SrAg$_{2}$GeS$_{2}$Se$_{2}$ (space group P1, no. 1), ε$_{biax}$ = -3% in the (010) plane / MACE-MPA-0 (machine-learned potential) / average volume per atom 24.4 Å³/atom
LiIr$_{2}$AgO$_{6}$ (space group R3, no. 146), uniaxially strained by -1% along [11$\bar{2}$0] / MACE-MPA-0 (machine-learned potential) / average volume per atom 11.0 Å³/atom
Ru2NiAl2 (space group I4mm), +2.4% uniaxial strain along [001] / r²SCAN / average volume per atom 12.9 Å³/atom
Ba$_{5}$Sr$_{3}$Ca$_{2}$Zn$_{2}$ (space group Imm2, no. 44) / r²SCAN / average volume per atom 48.3 Å³/atom
cubic CsPbCl3 (space group Pm-3m) / LDA / average volume per atom 33.3 Å³/atom; vs expt.: volume 35.22 Å³/atom (diffraction)
Co5Ag3 (space group P3m1), no spin / PBEsol / average volume per atom 12.6 Å³/atom
CClN (space group R3m, no. 160) / r2SCAN+D4 / average volume per atom 19.3 Å³/atom; vs expt.: CClN (Pmmn): volume 21.63 Å³/atom (diffraction)
Bi$_{12}$HfO$_{20}$ (space group I23, no. 197), ε$_{biax}$ = +3.6% in the (001) plane / PET-OMAD-S (machine-learned potential) / average volume per atom 16.9 Å³/atom
CsLiInBi (space group R3m) / r²SCAN / average volume per atom 37.7 Å³/atom
CsCl-type nitinol / PET-OMat-S (machine-learned potential) / average volume per atom 13.6 Å³/atom; vs expt.: TiNi (P21/m): volume 13.70 Å³/atom (diffraction)
Au2GeSe3 (space group P31m) / PET-MAD-S 1.6 (machine-learned potential) / average volume per atom 25.7 Å³/atom
Pd8Ga6SnGe (space group R3) / PET-OMAD-S (machine-learned potential) / average volume per atom 15.0 Å³/atom
InFeI3 (space group C2/m) / r2SCAN+rVV10 / average volume per atom 38.5 Å³/atom
Fe$_{3}$PtMn$_{4}$ (space group Pmmm, no. 47) / PET-OMat-S (machine-learned potential) / average volume per atom 11.6 Å³/atom
Co$_{5}$PdNi$_{2}$ (space group R3m, no. 160) / r²SCAN / average volume per atom 11.4 Å³/atom
Mg$_{3}$In$_{2}$O$_{6}$ (space group R3m, no. 160) / AM05 / average volume per atom 12.8 Å³/atom
Hg2Pb3S3Se2 (space group Imm2) / PET-OMat-S (machine-learned potential) / average volume per atom 26.1 Å³/atom
Sr$_{2}$LuInTe$_{4}$ (space group P2/m, no. 10) / PBEsol+D3 / average volume per atom 32.6 Å³/atom
Ba3MnSb2O6 (space group P-3m1), at 6 GPa / PBEsol / average volume per atom 15.6 Å³/atom
KHSe (space group P21/m) / PBEsol / average volume per atom 24.6 Å³/atom
TlCdCrI$_{6}$ (space group P312, no. 149) / LDA / average volume per atom 35.7 Å³/atom
PF$_{3}$ (phosphorus trifluoride) (space group Ama2, no. 40) / rev-vdW-DF2 (remark: doubtful: two programs disagree under rev-vdW-DF2) / average volume per atom 16.9 Å³/atom
ZrBi$_{2}$Sb (space group Cmc2$_{1}$, no. 36) / PBEsol / average volume per atom 26.1 Å³/atom
CeOBiS$_{2}$ (space group P4/nmm, no. 129) / rev-vdW-DF2 / average volume per atom 21.5 Å³/atom